compound & space group & system & theory & remark & result & measured \\
\hline
Sc$_3$Ni$_2$Hg & #123 & - & BLYP & without LO-TO splitting & highest zone-center phonon 251 cm⁻¹ & - \\
LaBiGa2O6 & Imm2 & on the lattice of LaBiAl2O6 & SCAN & - & computed smallest direct gap 3.611 eV & - \\
LaYGeMoO$_8$ & #82 & - & MACE-MPA-0 (machine-learned potential) & doubtful: the cell and its end members may not have kept one structure & energy of mixing from La2GeMoO8 and Y2GeMoO8 in the I-4 structure 14.13 meV/atom & - \\
Hg$_2$PI$_2$ & #2 & - & HSE06+D3(BJ) & - & computed smallest direct gap 2.225 eV; hole mass (harmonic mean over directions) 0.883 m_e; shear modulus (Hill average) 10.59 GPa; Young's modulus (Hill average) 26.85 GPa; Poisson's ratio (Hill average) 0.267; longitudinal speed of sound in a polycrystal 2.129 km/s & - \\
K$_2$PbSTe & #11 & - & PBEsol & - & computed band gap 1.2 eV & - \\
SrOs$_2$O$_6$ & #162 & - & HSE12 & - & computed smallest direct gap 0.479 eV & - \\
ScInY2N4 & C2/m & - & PBEsol & - & lowest optical phonon at the zone centre (negative if imaginary) 109.6 cm⁻¹; mean electronic relative permittivity 9.480; long-wavelength refractive index (mean over directions) 3.079 & - \\
Zn$_7$S$_5$SeTe & #160 & - & MACE-MPA-0 (machine-learned potential) & - & volume 18 Å³ per atom & - \\
Rb$_2$KInBr$_4$ & #10 & uniaxial strain ε = +2% along [001] & PBEsol & - & energy relative to the unstrained cell 0.612 meV/atom; uniaxial stress, positive in tension 0.268 GPa & - \\
delafossite ScCuO2 & R-3m & -3.6% uniaxial strain along [0001] & vdW-DF-cx & - & volume 13 Å³ per atom & unstrained ScCuO2 (R-3m): volume 12.75 Å³/atom (diffraction) \\
NaLaVO4 & P4/nmm & -2.25% uniaxial strain along [001], other dimensions held & TM & not the ground state & largest spin moment on one atom 0.922 μB & - \\
Y2AuCu & Amm2 & - & PET-MAD-S 1.6 (machine-learned potential) & - & formation energy -0.6 eV per atom & - \\
Cs$_2$LiTlCl$_6$ & #225 & +0.5% (001) biaxial strain & r2SCAN & - & static dielectric constant 15 & - \\
In$_3$PSb$_2$ & #44 & - & mTASK & - & electron effective mass 0.04 electron masses & - \\
RbLiCaTe$_2$ & #119 & - & PET-OMAD-S (machine-learned potential) & without LO-TO splitting & highest zone-center phonon 277 cm⁻¹ & - \\
InN & F-43m & - & r2SCAN & - & volume 16 Å³ per atom & InN (P63mc): volume 15.39 Å³/atom (diffraction) \\
TiTaNbC3 & P4mm & on the lattice of VTaNbC3 & r2SCAN & - & phonon-limited resistivity at 300 K 20 μΩ cm & - \\
YScGaN$_3$ & #156 & - & PET-OMat-S (machine-learned potential) & - & formation energy -1.2 eV per atom & - \\
YZnNS & #166 & - & rVV10 & - & volume 18 Å³ per atom & - \\
YTiBr$_6$ & #146 & - & r2SCAN & doubtful: the run may have ended in a false, metastable or unconverged electronic or spin state & density of states within about 0.4 eV of the Fermi level 0.361 states/eV per atom; spin polarisation near the Fermi level 99.97 % & - \\
ordered TaGe$_{0.75}$Sn$_{0.25}$ & #6 & - & PBEsol & without LO-TO splitting & highest zone-center phonon 232 cm⁻¹ & - \\
RbHgAlF$_6$ & #149 & - & HISS+SOC & - & computed smallest direct gap 6.141 eV; shear modulus (Hill average) 12.14 GPa; Young's modulus (Hill average) 32.45 GPa; elastic constant C11 76.19 GPa; elastic constant C12 52.66 GPa; elastic constant C13 17.03 GPa & - \\
ZrSi2C3 & Imm2 & - & HSE06 & - & volume 12 Å³ per atom & - \\
Pt$_3$Ni$_3$Ge$_2$Si & #189 & - & SG4 & - & volume 13 Å³ per atom & - \\